Computed values

When C<sub>3</sub>H<sub>3</sub>IN<sub>2</sub>O<sub>3</sub> (P2<sub>1</sub>/m, No. 11) is calculated with rVV10, the volume per atom is 12.7 A^3/atom.

When BaCu<sub>3</sub>O<sub>4</sub> (Cmmm, No. 65) is calculated with r²SCAN-L (remark: doubtful), the maximum local spin moment is 0.476 μB.

We ran HSE06 hybrid DFT on TaMnPtRh (I-4m2, No. 119) and found that its near-Fermi-level density of states (DOS, window half-width ≈ 0.4 eV) is 0.310 states/eV per atom and its maximum local spin moment is 4.330 μB.

When CuAgAsO<sub>3</sub> (Pc, No. 7) is calculated with DFT (PBEsol), the average nearest-neighbor distance at the 6-coordinate As site is 2.148 Å.

When Pt4Se (P-421c) is calculated with r2SCAN meta-GGA, the near-Fermi-level density of states (DOS, window half-width ≈ 0.4 eV) is 0.569 states/eV per atom.

We ran DFT (PBEsol) on Fe<sub>4</sub>ZnGa<sub>3</sub> (R-3m, No. 166) and found that its near-Fermi-level density of states (DOS, window half-width ≈ 0.2 eV) is 1.182 states/eV per atom, its spin polarization near the Fermi level is -74.82 % and its maximum local spin moment is 1.299 μB.

When La<sub>2</sub>OsRu<sub>2</sub>Ni (C2/m, No. 12) is calculated with optB88-vdW, the volume per atom is 18.6 A^3/atom.

We ran r2SCAN meta-GGA on ZrTaS<sub>2</sub>Te<sub>2</sub> (P3m1, No. 156) (remark: doubtful: it includes the strain energy of another functional's geometry) and found that its ΔH<sub>f</sub> is -1.05 eV atom⁻¹.

We ran DFT (PBEsol) on Hf<sub>2</sub>Ir<sub>2</sub>Zn (P4/mbm, No. 127) and found that its ΔH<sub>f</sub> is -0.62 eV atom⁻¹.

When Ta3SnC (Cmcm) is calculated with DFT (PBEsol), the bulk modulus B<sub>0</sub> is 192 GPa.

We ran SevenNet-l3i5 (machine-learned potential) on MgMnSn2O6 (R3) and found that its lowest zone-centre optic mode frequency (negative when imaginary) is 130.5 cm-1.

We ran DFT (PBEsol) on PtCo<sub>3</sub> (Imm2, No. 44) and found that its bulk modulus B<sub>0</sub> is 247 GPa.

When LaNiAl (P-62m, No. 189) (+2.4% biaxial strain parallel to (0001)) is calculated with r2SCAN meta-GGA, the volume per atom is 20.4 A^3/atom.

We ran DFT-LDA on Cu3AgCd2Si2S4Te4 (C2) (remark: doubtful: it includes the strain energy of another functional's geometry) and found that its ΔH<sub>f</sub> is -0.25 eV atom⁻¹.

We ran DFT (PBEsol) on ZrCu2Ni2In (P-4m2) (remark: doubtful: the average over energy may be far from the value at the Fermi level itself, and can even change the other way) and found that its near-Fermi-level density of states (DOS, window half-width ≈ 0.4 eV) is 0.629 states/eV per atom.

We ran DFT (PBEsol) on Fe<sub>7</sub>Pt<sub>2</sub>Co<sub>5</sub> (P4/mmm, No. 123) (under 12 GPa pressure) and found that its near-Fermi-level density of states (DOS, window half-width ≈ 0.4 eV) is 0.867 states/eV per atom, its spin polarization near the Fermi level is -45.62 % and its maximum local spin moment is 2.671 μB.

When rock-salt mercury(II) selenide (under 6 GPa pressure) is calculated with rSCAN, the near-Fermi-level density of states (DOS, window half-width ≈ 0.2 eV) is 0.442 states/eV per atom and the average Fermi velocity is 6.534 10⁵ m/s.

When C<sub>10</sub>H<sub>2</sub>CuF<sub>12</sub>O<sub>4</sub> (P-1, No. 2) is calculated with rVV10 (remark: doubtful: two programs disagree under rVV10), the volume per atom is 11.6 A^3/atom. Measurements on it find a volume of 12.02 Å³/atom (100 K, diffraction).

When Hf<sub>2</sub>MnPt<sub>9</sub> (P4/mmm, No. 123) (spins antiparallel between neighbouring (001) planes) is calculated with DFT (PBEsol), the near-Fermi-level density of states (DOS, window half-width ≈ 0.4 eV) is 0.505 states/eV per atom, the maximum local spin moment is 3.959 μB and the total energy relative to the ferromagnetically initialized calculation is -9.52 meV per Mn atom.

We ran r²SCAN+rVV10 on Ta4CoW5 (P4/mmm) and found that its ΔH<sub>f</sub> is 0.00 eV atom⁻¹.

When CI<sub>3</sub>F<sub>3</sub>Si (C2/m, No. 12) is calculated with HSE06+BSE, the exciton binding energy (lowest direct state) is 1.845 eV.

We ran r2SCAN meta-GGA on MgCu<sub>2</sub>GeTe<sub>4</sub> (Pmm2, No. 25) and found that its density is 5.338 g cm⁻³ and its average nearest-neighbour interatomic distance is 2.595 Å.

We ran HLE17 on Cu2ZnGeS4 (Ama2) (-3% biaxial strain in the (001) plane) (remark: doubtful: the result may owe much to the strain of another method's geometry) and found that its median photon energy of the optical transitions is 5.767 eV.

We ran r2SCAN meta-GGA on inverse perovskite Sc<sub>3</sub>InN (under 6 GPa pressure) and found that its near-Fermi-level density of states (DOS, window half-width ≈ 0.2 eV) is 0.450 states/eV per atom.